Calculated properties

TaHf<sub>2</sub>S<sub>4</sub>Te<sub>2</sub> (P3m1), antimony substitutional on tellurium (next to 3 Ta), substituted fraction x = 1/8
functional: r2SCAN+D3(BJ)
remark: doubtful
substitution energy E<sub>sub</sub>: 0.84 eV

Cd5SSe2Te2 (Cm)
functional: PET-MAD-S 1.6 (machine-learned potential)
atomic volume: 30.5 Å3/atom

MgSiPAs (I212121), Se substituting for As, 1 in 10
functional: DFT (PBEsol)
calculated width of the largest electronic gap close to E<sub>F</sub>: 1.109 eV
calculated E<sub>LUMO</sub> − E<sub>HOMO</sub>: 0.000 eV

Pt<sub>2</sub>TaS<sub>2</sub>Se<sub>4</sub> (Cm)
functional: v2-sregTM
average DOS within approximately ±0.2 eV of the Fermi level: 0.448 states/eV per atom

GaZnTiZr (I-4m2)
functional: DFT-LDA
calculated bandgap: 0.00 eV

TiSnTaS6 (Cm), neutral S vacancy (next to 2 Sn and 1 Ti), 27-atom cell
functional: r2SCAN+D3(BJ)
average DOS within approximately ±0.4 eV of the Fermi level: 0.272 states/eV per atom

Y5As3 (P63/mcm), Sc substituting for Y (15-fold site), 1 in 20
functional: HSE06 hybrid DFT
average DOS within approximately ±0.4 eV of the Fermi level: 0.573 states/eV per atom

NbRbS<sub>3</sub> (Cmc2<sub>1</sub>), (010) slab, 12.2 Å thick film
functional: optB88-vdW
calculated bandgap: 0.00 eV

TaSe<sub>2</sub> (P-6m2), titanium substitutional on tantalum (site 2 of 3), substituted fraction x = 1/16
functional: r2SCAN meta-GGA
remark: doubtful: the cells may differ in a second way, such as a distortion that only some of them made, so their differences needn't come from the stated change
average DOS within approximately ±0.4 eV of the Fermi level: 0.557 states/eV per atom

Ba<sub>5</sub>B<sub>4</sub>O<sub>10</sub>F<sub>2</sub> (C2/c), germanium substitutional on boron (site 2 of 2), substituted fraction x = 1/8
functional: HSE06 hybrid DFT
calculated width of the largest electronic gap close to E<sub>F</sub>: 2.452 eV
calculated E<sub>LUMO</sub> − E<sub>HOMO</sub>: 2.162 eV
cell spin magnetic moment: 1 Bohr magnetons
highest spin moment of any atom: 0.142 Bohr magnetons

PtRh<sub>3</sub>Ca<sub>2</sub> (R-3m), barium substitutional on calcium, substituted fraction x = 1/8
functional: r2SCAN meta-GGA
substitution energy E<sub>sub</sub>: 1.16 eV

Ba2SiO2S2 (P21/m), (010) surface, 9.1 Å film
functional: r2SCAN+D4
CBM depth below vacuum: 2.08 eV

Al<sub>4</sub>CuNiCo<sub>2</sub> (Pmm2)
functional: r2SCAN meta-GGA
average DOS within approximately ±0.4 eV of the Fermi level: 0.382 states/eV per atom

Au<sub>8</sub>Co (I4/mmm)
functional: PET-OMat-S (machine-learned potential)
remark: not the ground state
atomic volume: 17.3 Å3/atom

MgPt6Bi (P4/mmm), Ag substituting for Pt (next to 4 Mg and 8 Pt), 1 in 24
functional: DFT (PBEsol)
average DOS within approximately ±0.4 eV of the Fermi level: 0.475 states/eV per atom

Co7Ni5 (Pmm2), neutral Co vacancy (site 1 of 5), 36-atom cell
functional: HSE06 hybrid DFT
remark: doubtful: the cells may be in different spin or electronic states, so their differences needn't come from the stated change
average DOS within approximately ±0.4 eV of the Fermi level: 0.296 states/eV per atom
near-E<sub>F</sub> spin polarization: -26.57 %
cell spin magnetic moment: 51.2 Bohr magnetons
highest spin moment of any atom: 2.103 Bohr magnetons

Co<sub>3</sub>Ir<sub>3</sub>MoW (P-6m2)
functional: PBEsol+DMFT
max. long-lived d moment (PM state): 0.328 Bohr magnetons
max. instantaneous d moment: 1.759 Bohr magnetons

Cu<sub>5</sub>Pd<sub>7</sub>, (100)-oriented film, ~7 Å slab cut parallel to {10-10} of the hexagonal parent structure, with Ni occupying the outermost Cu sites
functional: r2SCAN meta-GGA
E<sub>vac</sub> − E<sub>F</sub>: 4.92 eV

rock-salt SnSe (Fm-3m), tungsten substitutional on tin, substituted fraction x = 1/16
functional: AM05
remark: doubtful: it includes the strain energy of another functional's geometry
substitution energy E<sub>sub</sub>: 3.49 eV

Cu6NbWTe8 (P-4m2), neutral Te-on-Cu antisite (site 2 of 3), 32-atom cell, from the pure elements
functional: BEEF-vdW
remark: doubtful: it includes the strain energy of another functional's geometry
formation enthalpy: 2.40 eV

BiSn<sub>5</sub>Sb<sub>4</sub> (Fmmm)
functional: r2SCAN meta-GGA
average DOS within approximately ±0.4 eV of the Fermi level: 0.477 states/eV per atom

Co<sub>2</sub>Ca<sub>3</sub>O<sub>6</sub> (R-3c)
functional: HISS
remark: doubtful
calculated width of the largest electronic gap close to E<sub>F</sub>: 3.129 eV
observed: Co2Ca3O6 (R-3c): band gap = 1.55 eV (film, 100 nm, optical absorption)

AlNiScO<sub>4</sub> (Imma)
functional: HSE06 hybrid DFT
remark: not the ground state
calculated width of the largest electronic gap close to E<sub>F</sub>: 4.600 eV
calculated E<sub>LUMO</sub> − E<sub>HOMO</sub>: 4.600 eV
highest spin moment of any atom: 1.731 Bohr magnetons

VMgO<sub>3</sub> (Cmcm)
functional: AM05+U
highest spin moment of any atom: 1.065 Bohr magnetons

orthorhombic perovskite SnCdO<sub>3</sub>, (001) slab, 11.0 Å thick film
functional: r2SCAN+rVV10
CBM depth below vacuum: 5.60 eV

Pt<sub>3</sub>Co (Pmmm), (110) slab, 8.8 Å thick film
functional: DFT (PBEsol)
E<sub>surf</sub>: 1.90 J/m2

RbCsBr<sub>2</sub>F<sub>12</sub> (R-3m)
functional: TM
remark: doubtful: it includes the strain energy of another functional's geometry
ΔE<sub>f</sub>: -1.56 eV/atom

CuAl7 (P4/mmm), Ag substituting for Cu, 1 in 8
functional: PET-OMat-S (machine-learned potential)
substitution energy E<sub>sub</sub>: 0.28 eV

NbInSr<sub>2</sub>O<sub>6</sub> (P2<sub>1</sub>/c), (010) slab, 5.8 Å thick film
functional: r2SCAN meta-GGA
CBM depth below vacuum: 1.72 eV

hexagonal GaYO<sub>3</sub> (P6<sub>3</sub>cm)
functional: SevenNet-0 (machine-learned potential)
ΔE<sub>f</sub>: -2.76 eV/atom

Al<sub>5</sub>Ir<sub>2</sub>NiCo<sub>2</sub> (Cm)
functional: PBEsol+SOC
average DOS within approximately ±0.4 eV of the Fermi level: 0.469 states/eV per atom
highest spin moment of any atom: 0.415 Bohr magnetons
largest absolute orbital contribution to an atom's magnetic moment: 0.019 Bohr magnetons

AuAgSrSiTe<sub>3</sub>Se (P1)
functional: DFT-LDA
remark: doubtful: it includes the strain energy of another functional's geometry
ΔE<sub>f</sub>: -0.43 eV/atom